| Crystal | Space group | Case | Functional | Volume [Å³/atom] | measured |
|---|---|---|---|---|---|
| BiInS2Te | Imm2 | at 1 GPa | DFT-PBE | 34.0 | - |
| orthorhombic NiGe | - | - | PET-OMAD-S (machine-learned potential) | 13.1 | volume = 13.40 Å³/atom (diffraction) |
| GeSi6C | Cm | - | GFN1-xTB (tight binding) | 19.1 | - |
| InAlO3 | P63/mmc | at 3 GPa | PET-OMAD-S+D3(BJ) (machine-learned potential) | 10.6 | - |
| SrMgSe2 | R-3m | -2.25% biaxial strain in the (0001) plane | PET-MAD-S 1.6 (machine-learned potential) | 24.6 | - |
| CsKCl2 | Cmcm | - | DFT-PBE | 37.6 | - |
| BaLaTi2O6 | Fm-3m | - | DFT-r2SCAN | 12.4 | - |
| Sr2ZrHfO6 | Amm2 | at 2 GPa | DFT-PBEsol | 13.8 | - |
| 8H-ZnS | - | under biaxial strain of -1% in the (0001) plane | DFT-PBEsol | 19.0 | unstrained ZnS (8-layer polytype, P63mc): volume = 19.71 Å³/atom (diffraction) |
| beta-tridymite SiO2 | - | uniaxially strained by +1.2% along [11-20] | Vashishta (force field) | 17.2 | unstrained SiO2 (P63/mmc): volume = 15.23 Å³/atom (diffraction) |
| YIn2GaO6 | R3 | uniaxially strained by +2% along [1-100] | DFT-PBE | 12.8 | - |
| DyBi2O4I | P4/mmm | - | SevenNet-l3i5 (machine-learned potential) | 19.0 | volume = 18.23 Å³/atom (diffraction) |